Simulation summary

B20 iron germanide [P2_13, #198] / r2SCAN+D3 / Fe spin moment 1.96 Bohr magnetons [expt.: ordered moment 1 μB (for Fe)]
thiospinel zinc thiochromite / AM05 (remark: without LO-TO splitting) / highest optical phonon frequency at Γ 383 cm^-1
312 MAX phase Ti3GeC2 / GGA-PBEsol / volume 12.0 A^3/atom
Heusler SnMnRh2 / optB88-vdW / volume 15.5 A^3/atom [expt.: volume 15.20 Å³/atom (diffraction)]
monoclinic Pb2VO8Se2Cl [P2_1, #4] / r2SCAN0 / calculated Eg^dir 3.69 eV
CsCl-type rhodium aluminide / OFR2 / volume 13.1 A^3/atom
wolframite-type nickel tungstate / revPBE+D3 (remark: D3 may have made this false) / highest Γ phonon frequency (with NAC) 830 cm^-1
HoPO4 [I41/amd] / rVV10 / bulk modulus K 149 GPa [expt.: bulk modulus 152 GPa (zircon, single crystal, 300 K, high-pressure single-crystal XRD)]
alpha-cadmium sulfate [Pmn2_1, #31] / revTPSS / ΔHf -1.32 eV per atom [expt.: formation enthalpy -933.5 kJ/mol, or -1.613 eV/atom (298 K)]
BeTe [F-43m] / r²SCAN / high-frequency dielectric constant 6.82 [expt.: electronic permittivity 6.9]
Ni2NbAl [Fm-3m] / GGA-PBEsol / net magnetization 0.00 μB per atom
iseite (Mo3Mn2O8) / RPBE / net magnetization 0.00 μB per atom